DFT results

compound & symmetry & system & theory & remark & ionization energy [eV] & experiment \\
\hline
rhombohedral boron nitride & - & 2D sheet, 1L nanosheet & DFT (LDA) & - & 6.09 & - \\
monoclinic Ga$_2$Al$_3$P$_2$As$_3$ & Cm, No. 8 & (010) slab, thickness t = 5.9 Å & DFT (LDA) & - & 5.43 & - \\
half-Heusler TiPtGe & F-43m, No. 216 & (110) slab, thickness t = 10.5 Å & DFT (r2SCAN) & - & 4.38 & - \\
trigonal Ge$_2$Sn & P-3m1, No. 164 & (10-11) slab, H-terminated 3.5 Å slab & DFT (PBE) & - & 4.40 & - \\
3R-tungsten disulfide & - & 2D sheet, 5-layer-thick film & PBE+D3(BJ) & doubtful & 5.14 & WS2 (R3m): ionisation energy = 5.74 eV (film, 1 layer) \\
rhombohedral ordered In$_{0.5}$Al$_{0.5}$Sb & R3m, No. 160 & (11-20) slab, thickness t = 4.5 Å & DFT (PBE) & - & 4.98 & - \\
LiAlO2 & P41212 & (001) surface, 11.0 Å film & PBEsol+D3 & - & 6.39 & - \\
aluminum phosphide & - & film with its surfaces parallel to the (110) planes, ~10 Å thick & DFT (PBE) & - & 5.73 & - \\